DFT results

magnesium sulfide (MgS) (space group P6_3mc) by DFT (PBEsol) -> lowest zone-center optical phonon frequency (negative if imaginary) 60.04 cm-1, average high-frequency dielectric constant 4.143, long-wavelength index of refraction (isotropic average) 2.035, birefringence (ne − no) 0.013; vs experimental value: MgS (B1, Fm-3m): refractive index 2.271 (at 589 nm); MgS (rock-salt, Fm-3m): electronic permittivity 5.11
Al3P2As (space group P3m1) by DFT-LDA -> bulk modulus B 85 GPa
sodium osmium oxide (Na2OsO4) (space group P-62m), (0001) in-plane biaxial strain of -3.6% by DFT (PBE) -> atomic volume 11.7 Å3/atom
PbSi7C8 (space group P3m1), -1% strain applied along the [0001] axis by DFT (PBE) -> cell parameter a 3.174 Å, c 20.73 Å, ρ_calc 4.589 g cm⁻³, ⟨dNN⟩ 1.896 Å, shortest bond length from Si to its first coordination sphere 1.825 Å, longest Si–X distance (X = first-shell neighbor) 1.933 Å
LiBiO3 (space group R-3) by DFT (PBE) -> ΔHf -1.20 eV per atom
lanthanum scandium aluminum oxide (LaScAl2O6) (space group P-3m1) by MACE-MPA-0 (machine-learned potential) -> atomic volume 12.0 Å3/atom
InAlPAs (space group R3m), (0001) in-plane biaxial strain of -2% by GFN1-xTB (tight binding) (remark: without LO-TO splitting) -> maximum zone-center phonon frequency (no LO-TO splitting) 415 cm-1
Mo2ReS6 (space group Cm), -4.5% biaxial strain in the (001) plane by DFT (PBE) -> DOS within ~0.2 eV of EF 0.310 states/eV per atom
rubidium cadmium antimonide (RbCdSb) (space group P4/nmm), (001) in-plane biaxial strain of -1.2% by r2SCAN meta-GGA -> lowest zone-center optical phonon frequency (negative if imaginary) 29.44 cm-1
rock salt SnSe (space group Fm-3m) by DFT (PBE) -> atomic volume 27.8 Å3/atom; vs experimental value: volume 27.27 Å³/atom (diffraction)
PbBrI (space group P3m1) by DFT-LDA -> atomic volume 35.7 Å3/atom
niobium vanadium oxide (NbV3O8) (space group P2/m) by MACE-MPA-0 (machine-learned potential) -> lowest zone-center optical phonon frequency (negative if imaginary) -98.09 cm-1